DFT (PBE) predicts that triclinic WZrS4 (P1) has a V/N of 28.0 Å³/atom.
PBE+D3(BJ) predicts that trigonal ZrSSe (P3m1) has a V/N of 22.9 Å³/atom.
optB88-vdW predicts that rhombohedral AgCrSeTe (R3m) ((0001) biaxial strain, ε = +3%) has a V/N of 28.2 Å³/atom.
AM05 gives tetragonal ordered Sr0.5Ba0.5TiO3 (P4/mmm) a V/N of 12.2 Å³/atom.
As measured, unstrained Zr (P63/mmc) has a volume of 23.28 Å³/atom (diffraction). DFT (PBEsol) predicts that α-Zr (P63/mmc) (+2% strain applied along the [11-20] axis) has a V/N of 22.6 Å³/atom.
PET-OMat-S+D3(BJ) (machine-learned potential) gives YGaAl2N4 (P3m1) (-3% uniaxial strain along [0001]) a V/N of 12.3 Å³/atom.
DFT (LDA) predicts that orthorhombic TiMo (Cmmm) (+1% strain applied along the [001] axis) has a V/N of 15.0 Å³/atom.
As measured, AlN (P63mc) has a volume of 10.43 Å³/atom (diffraction). LAK gives AlN (Fm-3m) a V/N of 8.2 Å³/atom.
PET-OMAD-S (machine-learned potential) predicts that trigonal PdNiIn3 (P3m1) (+0.75% strain applied along the [0001] axis) has a V/N of 18.6 Å³/atom.
When CuBr (F-43m) is measured, the volume is 23.03 Å³/atom (diffraction). GFN1-xTB (tight binding) gives cubic CuBr (Fm-3m) a V/N of 19.9 Å³/atom.
MACE-MPA-0 (machine-learned potential) predicts that trigonal ordered Sn0.5Si0.5C (P3m1) has a V/N of 13.5 Å³/atom.
Experimentally, SrZn2Sb2 (P-3m1) has a volume of 27.06 Å³/atom (diffraction). MACE-MPA-0 (machine-learned potential) predicts that SrZn2Sb2 (P-3m1) has a V/N of 27.9 Å³/atom.
DFT (PBEsol) predicts that rhombohedral AuInO2 (R-3m) (-3% strain applied along the [11-20] axis) has a V/N of 14.5 Å³/atom.
Experiment gives unstrained CdS (P63mc) a volume of 25.12 Å³/atom (diffraction). revTPSS predicts that wurtzite CdS (P63mc) (-2.4% biaxial strain in the (0001) plane) has a V/N of 25.2 Å³/atom.
PET-MAD-S 1.6+D3(BJ) (machine-learned potential) gives cubic ordered NaI0.75Cl0.25 (Pm-3m) a V/N of 29.8 Å³/atom.
When unstrained Ni (Fm-3m) is measured, the volume is 10.94 Å³/atom (diffraction). RPBE gives Ni (Fm-3m) (-2.25% uniaxial strain along [110]) a V/N of 11.1 Å³/atom.
DFT (r2SCAN) predicts that monoclinic ordered Zr1.5Ti0.5O3Te (Pm) ((010) biaxial strain, ε = +1.6%) has a V/N of 17.3 Å³/atom.
optB88-vdW predicts that rhombohedral ordered In0.5GaAl0.5Se3 (R3) has a V/N of 23.7 Å³/atom.
vdW-DF2 predicts that orthorhombic MnCoPtNi (Pmmm) ((001) biaxial strain, ε = +4.5%) has a V/N of 14.5 Å³/atom.
AM05 predicts that trigonal InGaAlSb3 (P3m1) has a V/N of 31.0 Å³/atom.
PBE+D3(BJ) gives rhombohedral ordered In0.5Ga0.5P0.5Sb0.5 (R3m) (-1.6% strain applied along the [0001] axis) a V/N of 27.3 Å³/atom.
DFT (PBEsol) gives triclinic CuV2O6 (P-1) a V/N of 12.5 Å³/atom.
DFT (PBEsol) gives monoclinic ordered AlAs0.25Sb0.75 (Cm) (external pressure of 0.5 GPa) a V/N of 27.4 Å³/atom.
PBE+D3(BJ) gives hexagonal MoSbF (P-6m2) a V/N of 18.1 Å³/atom.